First-principles data

When alpha-Ga4GeO8 is calculated with HSE, the theoretical energy gap is 4.25 eV. We ran r2SCAN+rVV10 on ZnInSbTe (space group #160) and found that its mean atomic volume is 31.6 Å³/atom. We ran optB86b-vdW on PbS3 (space group P21/m) and found that its theoretical energy gap is 0.13 eV. When a (001)-oriented surface of K4ZnSeS2 (space group #2) is calculated with r²SCAN, the surface energy γ is 0.22 J/m². When Hf3C2N (space group #71) is calculated with r²SCAN, the formation energy is -1.45 eV per atom. We ran r²SCAN on YRhO3 (space group #62) and found that its mean atomic volume is 11.4 Å³/atom. When Nb2WO6 (space group #136) is calculated with optB86b-vdW, the mean atomic volume is 11.6 Å³/atom. We ran HSE on Rb2UWSb2O12 (space group #26) and found that its theoretical energy gap is 3.68 eV. When Sc3As2Se (space group #71) is calculated with r²SCAN, the mean atomic volume is 20.5 Å³/atom. When scheelite zirconium orthogermanate (temperature: 300) is calculated with r²SCAN, the max. principal κL (300 K, BTE, r2SCAN) is 14.99 W m⁻¹ K⁻¹, the κL (avg., isotopically pure, 300 K, r2SCAN-BTE) is 13.47 W m⁻¹ K⁻¹, the four-phonon contribution to the total scattering rate of heat-carrying phonons at 300 K (BTE, r2SCAN) is 2.0 %, the κ-weighted median phonon MFP (r2SCAN, BTE, 300 K) is 35.0 nm, the lattice contribution to the thermal conductivity along a at 300 K (Boltzmann transport, r2SCAN functional) is 14.99 W m⁻¹ K⁻¹ and the r2SCAN lattice thermal conductivity κL in the b direction at 300 K from the phonon Boltzmann equation is 14.99 W m⁻¹ K⁻¹. We ran r²SCAN on AuAlO2 (space group R-3m) and found that its magnetization M is 0.00 μB per atom. When Ag2MgSnS4 (space group #82) is calculated with r2SCAN+rVV10, the volumetric mass density is 4.29 g/cc, the energy above the convex hull of competing phases is 28 meV atom⁻¹ and the E_coh is 3.64 eV per atom. We ran LDA on Rb3Au3Zn4 (space group #164) and found that its formation energy is -0.15 eV per atom. We ran r2SCAN+U on GdCuO2 (space group #166) (temperature: 300, grain: 50) (remark: without scattering by spins) and found that its lattice thermal conductivity along the most conductive direction at 300 K (BTE, r2SCAN+U) is 20.17 W m⁻¹ K⁻¹, its directionally averaged isotopically pure lattice thermal conductivity κ_lat at 300 K from the Boltzmann transport equation with r²SCAN+U is 19.54 W m⁻¹ K⁻¹, its a-axis lattice thermal conductivity κ_lat at 300 K (r2SCAN+U, phonon BTE) is 18.67 W m⁻¹ K⁻¹, its κ_lat,b (300 K, BTE, r²SCAN+U) is 18.67 W m⁻¹ K⁻¹ and its c-axis lattice thermal conductivity at 300 K from the Boltzmann transport equation with r2SCAN+U is 20.17 W m⁻¹ K⁻¹. When Ni2Te3O8 (space group #15) is calculated with r²SCAN, the maximum on-site magnetic moment is 1.63 Bohr magnetons, the spontaneous magnetization is 0.00 T and the FM stabilisation energy against the most favourable competing order is -15 meV per magnetic atom. We ran r²SCAN on perovskite MnVO3 and found that its shear modulus G is 99 GPa and its Young's modulus is 257 GPa. We ran r²SCAN on antifluorite dimagnesium plumbide and found that its mean atomic volume is 26.4 Å³/atom. In experiments on it, the volume is 26.62 Å³/atom (diffraction). When a (11-20)-oriented surface of KPrSnTe3 (space group #156) is calculated with r2SCAN+rVV10, the surface energy γ is 0.57 J/m². When ZnBeO2 (space group Pna21) is calculated with r²SCAN, the theoretical energy gap is 3.45 eV. We ran r2SCAN, with independent particles on LaI2 (lanthanum diiodide) (space group #139) and found that its imaginary refractive index k of the film at 193 nm is 1.97 and its thin-film refractive index (n) at λ = 193 nm is 2.07. When SrBi2Ta2O9 (SBT) (space group #139) is calculated with HSE, the mean atomic volume is 13.4 Å³/atom. Measurements on it find a volume of 13.85 Å³/atom (diffraction). We ran r²SCAN on a (10-17)-oriented surface of NaSc2AsS2 (space group #160) and found that its surface energy γ is 0.57 J/m². We ran r2SCAN+rVV10 on MgSi(BO3)2 (space group #148) and found that its mean atomic volume is 8.1 Å³/atom. When Sr3WO6 (tristrontium tungstate) (space group #1) is calculated with r2SCAN+U, the bulk modulus B is 102 GPa. We ran r2SCAN+rVV10 on Cu2ZnGe5P8 (space group #5) and found that its formation energy is -0.17 eV per atom. We ran r2SCAN+rVV10 on Sb2SeS2 (space group #62) and found that its formation energy is -0.31 eV per atom. We ran r2SCAN+rVV10 on the (01-14) surface of Hg2Sn (space group P-3m1) and found that its vacuum work function is 4.26 eV. We ran r²SCAN on the (100) surface of FeNiSi2 (space group P21) and found that its vacuum work function is 4.72 eV. When iron(III) vanadate-I is calculated with HSE06, on the structure from r2SCAN+U, the high-frequency relative permittivity is 4.50. When PbNb2O6 (space group P-3) is calculated with HSE, the theoretical direct band gap is 4.21 eV. We ran r²SCAN on Sc3Hf4Ir4Pt3Sb7 (space group #160) and found that its theoretical energy gap is 1.14 eV. We ran GW (G0W0 from r2SCAN) on LiTiPtGa (space group F-43m) (start: r²SCAN) and found that its theoretical energy gap is 1.40 eV.